[PBE] half-Heusler TiNiSi: bulk elastic modulus = 157 GPa
[rSCAN] BaPO₃ (space group P2₁/c), -1.5% uniaxial strain along [100]: calculated smallest direct gap = 5.833 eV
[PBEsol] ordered Ba₀.₅Sr₀.₅ZnOS (space group Amm2), -1.5% biaxial strain in the (001) plane: atomic volume = 17.7 Å^3/atom
[PET-OMat-S (machine-learned potential)] TaNb3P4 (space group C2): lowest zone-centre optic mode frequency (negative when imaginary) = 132.4 cm⁻¹
[PBEsol] MnFe₅Ni₆ (space group P4/mmm), -3% biaxial strain in the (001) plane, other dimensions held: calculated electronic band gap = 0.00 eV
[PBEsol] ordered Cs₀.₆Rb₀.₄Br₀.₄I₀.₆ (space group I4/mmm), +0.8% uniaxial strain along [001]: average lateral strain = -0.073 %
[LDA] LiSbS₂ (space group Pmmm), at 4 GPa: atomic volume = 20.2 Å^3/atom
[PBE] TiTaO₄ (space group I4̄m2), +1% uniaxial strain along [100]: density of electronic states g(E) within roughly 0.2 eV on either side of the Fermi level = 0.648 states/eV per atom, spin polarization around the Fermi energy = 87.74 %, largest local spin magnetic moment μ_spin = 0.657 μ_B, strain energy = -0.237 meV per atom, uniaxial tensile stress (negative in compression) = 0.730 GPa
[LDA] ordered Zr₀.₇₅Ti₀.₂₅N (space group P4/mmm), +1.5% biaxial strain in the (001) plane: density of electronic states g(E) within roughly 0.2 eV on either side of the Fermi level = 0.383 states/eV per atom, strain energy = 9.942 meV per atom, average in-plane stress (tensile positive) = 9.185 GPa
[PBEsol] PtPdSe₂S₂ (space group P2₁/c), -0.8% biaxial strain in the (001) plane: hole conductivity effective mass (directional harmonic mean) = 0.611 m₀, strain energy = 1.122 meV per atom, average in-plane stress (tensile positive) = -1.001 GPa
[PBEsol] beta-NaFeO2-type zinc germanium dinitride: unit-cell edge length a = 5.444 Å, b = 6.409 Å, lattice constant c = 5.187 Å, D_calc = 6.094 g/cm3, mean nearest-neighbour distance = 1.899 Å, distance from nitrogen to the closest atom in its first coordination shell = 1.857 Å; vs expt.: a = 5.454, b = 6.441, c = 5.194 Å (diffraction, on the paper's own axes)
[SevenNet-0 (machine-learned potential)] lead silicofluoride (space group R3̄), +0.5% biaxial strain in the (10-10) plane: atomic volume = 15.8 Å^3/atom
[LDA] TiMoCN (space group P3m1), -3.6% biaxial strain in the (10-10) plane, other dimensions held: density of electronic states g(E) within roughly 0.2 eV on either side of the Fermi level = 0.337 states/eV per atom
[MACE-MPA-0 (machine-learned potential)] VMoN₂ (space group P6̄m2), +1% biaxial strain in the (0001) plane: atomic volume = 9.6 Å^3/atom
[EAM (force field)] purple plague (AuAl2) (space group Fm-3m), -0.75% uniaxial strain along [001]: lowest zone-centre optic mode frequency (negative when imaginary) = 163.8 cm⁻¹
[PBEsol] Pb₂SnSe₂Te (space group I4mm): lowest zone-centre optic mode frequency (negative when imaginary) = -47.26 cm⁻¹
[RPBE] NiFe (space group Fd3̄m) (remark: doubtful: it includes the strain energy of another functional's geometry): E_form = 0.04 eV atom⁻¹
[HSE06] WMo₂Si₆ (space group C222), +1% uniaxial strain along [100] (remark: doubtful: the step to a band edge, which was taken from another method's bands, may not hold here): calculated smallest direct gap = 1.008 eV
[PBE] MnPdCo₂ (space group P4mm): net spin moment = 1.75 μ_B/atom
[PBE+U] Ca3FeF8 (space group Cmcm): largest local spin magnetic moment μ_spin = 3.790 μ_B
[PBE+D3(BJ)] ordered NbS₁.₅Se₀.₅ (space group P3̄m1): energy relative to the P6̄m2 ordering with 15% unlike pairs = -3.142 meV per atom
[PBE] Ba₂TiNbO₆ (space group Fm3̄m): density of electronic states g(E) within roughly 0.2 eV on either side of the Fermi level = 0.229 states/eV per atom, isotropic shear modulus μ (Hill approximation) = 98.41 GPa, Hill-averaged Young's modulus = 245.8 GPa, elastic tensor component C11 = 290.6 GPa, elastic tensor component C12 = 99.36 GPa, elastic tensor component C44 = 100.3 GPa
[HSE06@PBE] B1 baria: calculated smallest direct gap = 3.380 eV; vs expt.: smallest direct gap 3.98 eV (NaCl type, single crystal, 2 K, direct gap at X point)
[PBE] ordered Ge₀.₁₈₇₅Si₀.₈₁₂₅ (space group Cm), -2% uniaxial strain along [100]: atomic volume = 20.8 Å^3/atom